Computed values

Compound  Symmetry  Case  measured  Functional  Remark  Result
monoclinic Cs2Na3LiSbAs  Pm, #6  -  -  r2SCAN+D3(BJ)  -  ΔEf -0.57 eV atom⁻¹
monoclinic MgHgS2  Cm, #8  -  -  PET-OMAD-S (machine-learned potential)  -  mean atomic volume 21.6 Å³ per atom
tetragonal GdIr2Ga2  I4/mmm, #139  -2% uniaxial strain along [001]  -  DFT-PBEsol  -  DOS within ~0.2 eV of EF 0.506 states/eV per atom; DOS spin polarization near EF -15.97 %; largest local spin magnetic moment μ_spin 7.028 μ_B; total energy per atom referenced to zero strain 3.191 meV per atom; uniaxial stress (tension positive) -3.007 GPa
trigonal KLi5Bi2  P3m1, #156  -  -  SG4  -  mean atomic volume 25.5 Å³ per atom
Al2BP3  I-4m2  -  -  HSE12  -  calculated Eg 1.92 eV
TaInS2  P-6m2  +1.2% uniaxial strain along [0001]  -  PET-OMAD-S (machine-learned potential)  -  mean atomic volume 20.3 Å³ per atom
LaFeGe3  I4mm  -2.25% biaxial strain in the (001) plane  unstrained LaFeGe3 (I4mm): volume = 19.01 Å³/atom (295 K, diffraction)  DFT-HSE06  -  mean atomic volume 18.0 Å³ per atom
tetragonal VSn  I4/mmm, #139  -  -  PBEsol+DMFT  -  calculated Eg 0.00 eV
monoclinic Hf4InGa  C2/m, #12  -  -  DFT-PBEsol  -  mean atomic volume 20.1 Å³ per atom
Ge2Si3C3  P3m1  +3% shear strain between [11-20] and [1-100]  -  DFT-r2SCAN  -  lowest optical-branch frequency at the BZ center (negative for an imaginary mode) 71.82 cm⁻¹
K2PtSb2  Cmcm  -  -  AM05  -  ΔEf -0.42 eV atom⁻¹
rhombohedral Mg2CdZn2S5  R3m, #160  -  -  DFT-r2SCAN  -  a 3.952 Å; lattice constant c 48.62 Å; D_calc 3.425 g cm⁻³; mean nearest-neighbor separation 2.395 Å
GaAl5N5P  P3m1  +2% biaxial strain in the (0001) plane  -  DFT-r2SCAN  doubtful  total energy per atom referenced to zero strain 7.732 meV per atom
trigonal EuMn2Bi2  P-3m1, #164  -  -  HSE12s  not the ground state; without LO-TO splitting  highest phonon wavenumber at q = 0 (without LO–TO splitting) 161 cm⁻¹
rhombohedral TaNb2Au6  R-3m, #166  at 2 GPa  -  DFT-PBEsol  without LO-TO splitting  highest phonon wavenumber at q = 0 (without LO–TO splitting) 194 cm⁻¹
trigonal Nb2TiSiC4  P3m1, #156  +2.4% uniaxial strain along [11-20], other dimensions held  -  SevenNet-l3i5 (machine-learned potential)  -  total energy per atom referenced to zero strain 5.877 meV per atom; uniaxial stress (tension positive) 5.942 GPa
trigonal RbScCdBr6  P312, #149  -  -  DFT-PBEsol  -  calculated Eg 2.91 eV
ZrPt2Se6  P-3m1  at 8 GPa  -  GFN1-xTB (tight binding)  -  mean atomic volume 18.6 Å³ per atom
In4Ga3P3As4  R3m  -3% uniaxial strain along [0001]  -  DFT-HSE06  -  calculated Eg^dir 0.815 eV; total energy per atom referenced to zero strain 8.787 meV per atom; uniaxial stress (tension positive) -3.739 GPa
monoclinic InGaSe3  P2_1/m, #11  -  -  MVS  -  direction-averaged hole mass mh (harmonic mean) 0.670 m_0
hexagonal CaPtBi2  P-6m2, #187  -  -  DFT-r2SCAN  -  calculated Eg 0.00 eV
cubic NbVMo2  F-43m, #216  -  -  DFT-r2SCAN  -  electrical resistivity at 300 K 6.5 micro-ohm cm
ZrTiCu4In2  P4/mmm  -  -  DFT-r2SCAN  -  mean atomic volume 15.6 Å³ per atom
cubic CsRb2P  Fm-3m, #225  -  -  PET-OMat-S (machine-learned potential)  -  longitudinal wave velocity of the polycrystalline aggregate 2.336 km s⁻¹; polycrystalline shear wave velocity 1.171 km s⁻¹; θD^el 115.1 K